Simulation summary

r²SCAN with spin–orbit coupling + Boltzmann transport with a constant relaxation time gives TaMoN [P4/nmm] (r2SCAN lattice parameters and atomic positions) (remark: the same calculation in r2SCAN missed its lab check on Hall coefficients for a constant mean free path; the lattice has imaginary phonons at 295 K in one or more functionals; so anisotropic that a polycrystal's value can lie far from the mean) an initial slope dρ_H/dB of the ordinary Hall resistivity for B ∥ a at 295 K (negative if electron-like) of -0.262 ×10⁻¹⁰ m³/C, an ordinary Hall resistivity per unit field ρH/B at 295 K for weak B along c (negative for electron-like conduction) of -0.956 ×10⁻¹⁰ m³/C and an ordinary RH at 295 K (low-field limit, directional average, negative if electron-like) of -0.493 ×10⁻¹⁰ m³/C.
harmonic transition-state theory on optB88-vdW//rev-vdW-DF2 predicts that CH3C(O)CHC(CH2)O* + O* -> CH2C(O)CHC(CH2)O* + OH* on Mo (111) (remark: the same calculation in rev-vdW-DF2 missed its lab check on barriers) has a log10 of the forward rate constant in s⁻¹ at 200 °C, per site at unit coverages of 5.7, a log10 of the forward rate constant in s⁻¹ at 300 °C, per site at unit coverages of 6.9, a log10 of the forward rate constant in s⁻¹ at 400 °C, per site at unit coverages of 7.7 and a common logarithm of the rate constant of the back reaction in s⁻¹ per site, at 300 °C and unit coverages of 9.1.
DFT (r2SCAN) gives RuSb [Pnma] (axes b < a < c) a unit-cell edge length a of 5.876 Å, a unit-cell parameter b of 3.821 Å and a c of 6.595 Å. Experiment gives it a = 5.961, b = 3.702, c = 6.58 Å (diffraction, on the paper's own axes).
r²SCAN+rVV10 predicts that an N atom (in AlCl2H5HfN3; bonded to 2 H, Al and Hf) of the adsorbed product of the step Hf-N-H* + AlCl3 → Hf-N-AlCl2* + HCl (earlier: HfCl4 binds at N-H and loses Cl as HCl, then NH3 replaces the grafted group's Cl with NH2, releasing HCl (three times)) on β-Si3N4(0001) surface with 6.0 NH2 and 6.0 NH groups per nm² (adsorbate coverage of 0.67 per nm²) (remark: the product may have lower forms) has a d(N–H) of 1.01 Å, a d(N–Al) of 1.91 Å, a d(N–Hf) of 2.35 Å and a height above the topmost non-hydrogen atom of the adsorbate-free surface of 2.6 Å.
LDA on r²SCAN+rVV10 geometries predicts that a ferroelectric orthorhombic (Pca2_1) Hf0.5Zr0.5O2 (001) film sandwiched between short-circuited NiO2-terminated LaNiO3(001) electrodes (8 cation planes thick, ordered alloy, cubic perovskite LaNiO3 strained to fit the film, abrupt single-domain model, polarization counted from cubic fluorite) (remark: not checked against measurements; the electrode is strained by up to 6.2%; an electrode reconstructed; a band edge is near the Fermi level in r2SCAN+rVV10, so carriers may spill into the film) has a normal component of the electric field within the film (negative if directed against the polarisation) of -1.2 MV/cm.
PBEsol + Boltzmann transport with a constant mean free path gives LiBi [P4/mmm] (r2SCAN structure) (remark: the same calculation in r2SCAN missed its lab check; a component's sign depends on the scattering that is assumed; so anisotropic that a polycrystal's value can lie far from the mean) an initial slope dρ_H/dB of the ordinary Hall resistivity for B ∥ a at 295 K (negative if electron-like) of 1.38 ×10⁻¹⁰ m³/C, an ordinary Hall resistivity per unit field ρH/B at 295 K for weak B along c (negative for electron-like conduction) of -0.430 ×10⁻¹⁰ m³/C and an ordinary RH at 295 K (low-field limit, directional average, negative if electron-like) of 0.779 ×10⁻¹⁰ m³/C.
PBEsol on HSE06 geometries predicts that the model's 17 Si atoms bonded to three Si and one O in the Si in a stack of model 2 of the SiO2/Si(111) interface (remark: atoms' shifts narrowly missed their lab check; one small model of the interface; the frozen core made Si's shifts 12% too large in test molecules) has a mean initial-state Si 2p binding energy shift relative to the average in the Si interior of 0.50 eV, an initial-state Si 2p XPS shift (minimum, referenced to the average peak position inside the Si) of 0.21 eV and a maximum initial-state Si 2p CLS with respect to the Si-interior average of 0.74 eV.
RPBE//r²SCAN+rVV10 predicts that the reaction CH3* → CH3(g) (desorption of a radical) at a surface In atom on otherwise adsorbate-free InP(110) surface (with a bare neighbouring P atom, 1.47 nm² surface cell) (remark: not checked against measurements) has an energy of desorption of 0.73 eV.